First-principles data

tetragonal Ba₂SnTiO₆ (#123); PBE; volume 14 Å³/atom
rhombohedral ScHO₂ (#166); PBE0; calculated smallest direct gap 7.015 eV
orthorhombic BaZrSn₂O₇ (#74); PBE (remark: doubtful); hole mass (harmonic mean over directions) 1.937 m_e
rock-salt PbTe (Fm-3m), +0.5% biaxial strain in the (001) plane; PBE0@PBE; calculated smallest direct gap 1.612 eV [lab value: unstrained PbTe (rocksalt, Fm-3m): smallest direct gap = 0.32 eV (300 K, direct)]
Cd5S4Se (R3m); r2SCAN+D4; electron effective mass 0.14 m_e
TaNb2W4Al (P4/mmm), +3.6% biaxial strain in the (110) plane; SCAN; density of states within about 0.2 eV of the Fermi level 0.897 states/eV per atom
triclinic PtPb₃P₂ (#1); PBEsol; formation energy 0.0 eV/atom
orthorhombic CsRbSiBrI₅ (#44), under biaxial strain of +1.6% in the (001) plane; SevenNet-0 (machine-learned potential); volume 43 Å³/atom
Hg3S2Se (P3m1); PBE (remark: doubtful); elastic constant C44 12.73 GPa; Poisson's ratio (Hill average) 0.365; longitudinal speed of sound in a polycrystal 2.996 km/s; transverse speed of sound in a polycrystal 1.382 km/s; elastic Debye temperature 152.4 K
hexagonal LaFe₃Sn₂ (#191); PBE; density of states within about 0.2 eV of the Fermi level 0.990 states/eV per atom; spin polarisation near the Fermi level -19.75 %; largest spin moment on one atom 2.335 μB
Pb2ZrTiO6 (P4mm), +1.6% uniaxial strain along [100], other dimensions held; WC; calculated smallest direct gap 2.707 eV
ferroelectric LiTaO₃, uniaxial [112̄0] strain of +1.5%; PET-MAD-S 1.6+D3(BJ) (machine-learned potential); energy relative to the unstrained cell 1.450 meV/atom; uniaxial stress, positive in tension 3.021 GPa
trigonal TiCrNb₂N₄ (#156), under 2.5 GPa; PET-OMat-S (machine-learned potential); volume 10 Å³/atom
CsAsF6 (R-3); PBE (remark: doubtful); lattice constant a 5.866 Å; lattice constant c 15.90 Å [lab value: a = 7.723 Å (single crystal, single-crystal X-ray diffraction)]
rhombohedral CrFeCo₄Ge₂ (#166), under biaxial strain of +1% in the (0001) plane; PBEsol; volume 12 Å³/atom
rhombohedral W₂Co₃Ag (#166), in the Ti₂Co₃Ag lattice; optB88-vdW; density of states within about 0.2 eV of the Fermi level 1.536 states/eV per atom; spin polarisation near the Fermi level -31.04 %; largest spin moment on one atom 1.423 μB
trigonal Mg₄SeTe₃ (#156), under biaxial strain of -1.5% in the (0001) plane; LDA; energy relative to the unstrained cell 2.878 meV/atom; mean in-plane stress, positive in tension -0.999 GPa
MgZnSi2O6 (R3); r²SCAN; electron effective mass 0.40 m_e
orthorhombic CuTaTe₃ (#38); PET-OMAD-S (machine-learned potential); shear modulus (Hill average) 22.13 GPa; Young's modulus (Hill average) 58.39 GPa
CaPbTi2O6 (Pmm2); PBE+U (remark: doubtful: it relaxed to a cell whose proportions differ from the given one's by over 8%); hole mass (harmonic mean over directions) 1.545 m_e
trigonal Hf₂NbO₆ (#164); MACE-MPA-0 (machine-learned potential); bulk modulus 272 GPa
monoclinic Co₃NiSi₈ (#12), uniaxial [100] strain of +2%; PBE; lattice constant a 12.86 Å; lattice constant b 3.786 Å; lattice constant c 6.525 Å; density 4.894 g/cm³; mean distance to the nearest neighbour 2.319 Å; shortest distance from Si to its first shell of neighbours 2.313 Å
cubic K₂SeBr₆ (#225), +2% strain along [111], no Poisson relaxation; PBE; calculated smallest direct gap 1.957 eV
Sn3Ge3N8 (R-3m), +1.5% biaxial strain in the (0001) plane; SevenNet-0 (machine-learned potential); energy relative to the unstrained cell 5.825 meV/atom; mean in-plane stress, positive in tension 5.043 GPa
monoclinic NiWO₄, collinear AFM, moments changing sign from one (001) plane to the next; PBEsol; volume 10 Å³/atom [lab value: NiWO4 (P2/c): volume = 10.65 Å³/atom (diffraction)]
triclinic Sr₅V₂Mn₃O₁₅ (#1); PBE+U; largest spin moment on one atom 2.990 μB
cubic RbCdF₃, strained +2.25% in shear between [001] and [110]; PBEsol; electron effective mass 0.42 m_e
trigonal NiVOF₅ (#145); PBE+U; calculated gap between filled and empty bands at the mesh's k-points, which can be wider than the band gap (0 if under 0.1 eV) 2.88 eV
monoclinic MgHg₃ZnTe₅ (#8); PBEsol; formation energy -0.3 eV/atom
InSbSeTe2, sheet, on the lattice of BiSbSeTe2; PBE; electron affinity 5.0 eV
GaAl5P6 (Cm), -2.4% uniaxial strain along [010]; HSE06@PBE; calculated band gap 2.1 eV
Si5GeP8 (Pm); PBE; formation energy 0.0 eV/atom